Simulation summary

| crystal | space group | theory | ΔHf [eV per atom] | experiment |
|---|---|---|---|---|
| SrTaN2 | R-3m | DFT-r2SCAN | -1.2 | - |
| AuInSiTe4 | I-4 | DFT-r2SCAN | -0.2 | - |
| YNi2ScO7 | Imma | r2SCAN+U | -2.2 | - |
| Bi4Sb2O9 | Aem2 | r2SCAN+rVV10 | -1.3 | - |
| Pb3As2 | R-3m | vdW-DF3-opt2 | 0.0 | - |
| YGaC3 | P6/mmm | DFT-r2SCAN | -0.3 | - |
| Cs6TlMnO6 | P21/m | DFT-r2SCAN | -1.5 | - |
| KBC5 | Pmm2 | DFT-HSE06 | -0.1 | - |
| Cs2HgGe4Te8 | I-42m | r2SCAN+rVV10 | -0.3 | - |
| Li2Cd3GeTe3Se2S | P1 | r2SCAN+rVV10 | -0.7 | - |
| Ca5SnSi2O8I4 | P1 | DFT-r2SCAN | -2.7 | - |
| BaPb2Si3O9 | C2/c | DFT-r2SCAN | -2.6 | - |
| Pr2FeAlN4 | P21/m | DFT-r2SCAN | -1.2 | - |
| CsGaSCl2 | Immm | DFT-HSE06 | -1.5 | - |
| Mg2NbO2F3 | Pmn21 | r2SCAN0 | -3.4 | - |
| karrooite (magnesium dititanate) | - | DFT-r2SCAN | -3.3 | formation enthalpy -2509 kJ/mol (298 K, NIST-JANAF thermochemical tables) |
| ilmenite-type NiMnO3 | - | r2SCAN+U | -1.7 | - |
| HfTaB2N | R3m | DFT-r2SCAN | -1.1 | - |
| Cu4Be10AuGa5S20 | I-4 | DFT-r2SCAN | -0.9 | - |
| Ba2ZrTeO6 | R3m | DFT-r2SCAN | -2.7 | - |
| W2Mo2C3 | P63/mmc | DFT-PBEsol | -0.1 | - |
| YBiZrO4Cl2 | I4mm | r2SCAN+rVV10 | -2.9 | - |
| Sr3LaTi4N8 | P4mm | DFT-r2SCAN | -1.6 | - |
| NdAsSe | P21/m | r2SCAN+rVV10 | -1.7 | - |
| Rb6PdH2 | I4/mmm | r2SCAN+rVV10 | -0.1 | - |
| SbOF (antimony(III) oxyfluoride) | P21/c | r2SCAN+rVV10 | -1.9 | - |
| Ti3RuRh2SiP2 | Amm2 | r2SCAN+rVV10 | -1.1 | - |
| La3TaO7 | Pnma | DFT-r2SCAN | -3.6 | - |
| ZnSn4Te5 | P3m1 | r2SCAN+rVV10 | -0.3 | - |
| ZnSb2 | P41212 | HSEsol | -0.1 | - |
| Ba4Ni3O9 | P321 | r2SCAN+U | -2.0 | - |
| NF3 (nitrogen trifluoride) | Fd-3 | r2SCAN+rVV10 | -0.6 | - |